First-principles data

Within HSE06 hybrid DFT, the (100) surface of PdFeOTe in P4/nmm (7.7 Å film) is found to have a net spin moment of 0.97 μ_B/atom. Within TM, NiCo2Pt in P3m1 is found to have a net spin moment of 1.12 μ_B/atom. Within DFT (PBEsol), YMn3AlGa3O12 in R-3 (remark: not the ground state) is found to have a net spin moment of 0.60 μ_B/atom. The (110) surface of MnNi2Zn in Fm-3m (8.0 Å thick) was studied in DFT (PBEsol), where its net spin moment equals 1.08 μ_B/atom. Within r2SCAN+rVV10, the (010) surface of V5Mn6Ge in Cmmm (6.0 Å thick) (remark: doubtful) is found to have a net spin moment of 0.53 μ_B/atom. Within PBEsol+SOC, the (001) surface of rock-salt neptunium arsenide (8.6 Å thick) is found to have a net spin moment of 1.67 μ_B/atom. cubic double perovskite strontium chromium rhenium oxide was studied in r2SCAN meta-GGA (remark: doubtful), where its net spin moment equals 0.10 μ_B/atom. Experimentally, Sr2CrReO6 (Fm-3m) has a saturation moment per atom of 0.129 μB (film, magnetometry). Within WC, orthorhombic perovskite SmRhO3 is found to have a net spin moment of 1.00 μ_B/atom. Within DFT-LDA, the (010) surface of MnFe2Ga in Immm (4.0 Å thick) is found to have a net spin moment of 1.82 μ_B/atom. The (110) surface of CsUAgSe3 in Cmcm (12.1 Å thick) was studied in DFT (PBEsol), where its net spin moment equals 0.33 μ_B/atom. Within rSCAN, rutile vanadium dioxide in P42/mnm is found to have a net spin moment of 0.33 μ_B/atom. Fe5CoPd2Pt2 in Pmm2 was studied in HSE06 hybrid DFT, where its net spin moment equals 1.98 μ_B/atom. Within r2SCAN meta-GGA, a two-dimensional crystal of Sb2CrS6 in C2/m (2-layer slab) is found to have a net spin moment of 0.26 μ_B/atom. A (100) film of RbCuF3 (about 12 Å thick, with H for the outermost F) was studied in HSE06 hybrid DFT, where its net spin moment equals 0.20 μ_B/atom. The (100) surface of SrV3O8 in C2/m (4.3 Å film) was studied in SOGGA, where its net spin moment equals 0.08 μ_B/atom. The (110) surface of NiTaO4 in I41md (7.0 Å thick) was studied in SOGGA, where its net spin moment equals 0.17 μ_B/atom. Within DFT (PBEsol), the (010) surface of MnCr2TeO8 in Cmmm (9.6 Å film) (remark: not the ground state) is found to have a net spin moment of 0.65 μ_B/atom. NiPd3Au2Zn2 in Fmmm was studied in DFT (PBEsol), where its net spin moment equals 0.06 μ_B/atom. Within r2SCAN meta-GGA, the (110) surface of Y2V2O7 in C2/m (5.3 Å film) is found to have a net spin moment of 0.18 μ_B/atom. Within r2SCAN meta-GGA, the (100) surface of MnAu2Ag in I-4m2 (8.0 Å thick) is found to have a net spin moment of 1.17 μ_B/atom. Within DFT (PBEsol), the (010) surface of Tb2Mo3Si4 in P21/c (13.7 Å thick) is found to have a net spin moment of 1.32 μ_B/atom. Within DFT (PBEsol), GdAgGe in P-62m is found to have a net spin moment of 2.35 μ_B/atom. Within DFT (PBEsol), the (010) surface of CoCu4Al5 in C2/m (4.0 Å thick) is found to have a net spin moment of 0.06 μ_B/atom. TaTi2O6 in P-31m was studied in PBEsol+SOC, where its net spin moment equals 0.06 μ_B/atom.